crystal; symmetry; system; measured; theory; remark; result
Ba3SnTi2O9; Cmmm, no. 65; -; -; LDA+U; -; atomic volume 13 Å³/atom
face-centered cubic Rh; -; under 3 GPa; Rh (fcc, Fm-3m) at ambient pressure: melting point = 2239 K; DFT (PBEsol); -; "electronic density of states near the Fermi level (within about 0.2 eV) 1.241 states/eV per atom; mean Fermi velocity ⟨vF⟩ 6.327 10⁵ m/s; melting point 2365 K"
MnMoGa2; P21/m, no. 11; -; -; DFT (PBE); -; calculated E_gap 0.0 eV
Ni2CN; P4/mmm, no. 123; -; -; DFT (r2SCAN); without LO-TO splitting; highest-frequency Γ mode without LO–TO splitting 319 cm-1
VNbO4; I-4m2, no. 119; (100)-plane biaxial strain: -0.5%; -; DFT (LDA); -; atomic volume 12 Å³/atom
PdAuBi8; C222, no. 21; (100)-plane biaxial strain: -2%; -; DFT (PBEsol); -; "electronic density of states near the Fermi level (within about 0.2 eV) 0.577 states/eV per atom; total energy per atom referenced to zero strain 5.674 meV/atom; direction-averaged in-plane stress σip (positive for tension) -1.678 GPa"
half-Heusler MnPtSn; F-43m; -2% biaxial strain in the (111) plane; unstrained MnPtSn (F-43m): volume = 20.48 Å³/atom (diffraction); DFT (PBEsol); -; atomic volume 19 Å³/atom
Li2SnMoO6; R-3, no. 148; (0001)-plane biaxial strain: -3%; -; PET-OMAD-S (machine-learned potential); -; "total energy per atom referenced to zero strain 12.65 meV/atom; direction-averaged in-plane stress σip (positive for tension) -6.624 GPa"
HfSnS2Se2; Cm, no. 8; (001)-plane biaxial strain: +0.8%; -; DFT (PBEsol); -; atomic volume 25 Å³/atom
YAgGe; P-62m; -3% uniaxial strain along [11-20]; -; PET-OMat-S (machine-learned potential); -; atomic volume 21 Å³/atom
Sc2InAl3Cu3O12; Cm, no. 8; -; -; LAK; -; "electronic density of states near the Fermi level (within about 0.4 eV) 0.164 states/eV per atom; spin polarization around the Fermi energy -98.46 %; maximum spin magnetic moment on a single atom 0.700 μB"
MgFe12Cd12Al4; I-43m, no. 217; -; -; DFT (PBE); -; magnetic moment per atom 0.9 μ_B/atom